Calculated properties

bismuth antimonide(11-20) surface (R3m, No. 160), 8.9 Å thin film
functional: HSEsol
electron affinity χ: 4.29 eV

C14 ZrMn2 (P63/mmc)
functional: DFT (PBEsol)
D(E) averaged from about 0.4 eV below to about 0.4 eV above EF: 1.281 states/eV per atom
spin polarisation of the electronic states near the Fermi level: 12.95 %
largest on-site spin moment: 0.825 μB

PtNi2(001) surface (Immm, No. 71), 3.9 Å thin film
functional: r2SCAN meta-GGA
D(E) averaged from about 0.2 eV below to about 0.2 eV above EF: 1.028 states/eV per atom
spin polarisation of the electronic states near the Fermi level: -66.91 %
largest on-site spin moment: 0.955 μB

NiAg3 (P4/mmm)
functional: SevenNet-l3i5 (machine-learned potential)
remark: doubtful: it relaxed to a cell whose proportions differ from the given one's by over 8%
enthalpy of formation: 0.16 eV atom⁻¹

BC8 silicon
functional: DFT (PBEsol)
V/N: 18.0 Å3/atom
lab value: volume = 18.26 Å³/atom (diffraction)

NaAuTe(11-20) surface (P63/mmc, No. 194), 9.4 Å thin film
functional: DFT-LDA
electron affinity χ: 3.51 eV

Si7C (P-43m, No. 215), neutral Si vacancy (V_Si) (next to 1 C), calculated in a cell of 32 atoms
functional: DFT (PBE)
maximum host-atom displacement: 0.412 Å

SnSi11 (C2, No. 5)
functional: DFT (PBE)
remark: doubtful
electron effective mass m*: 0.37 m_0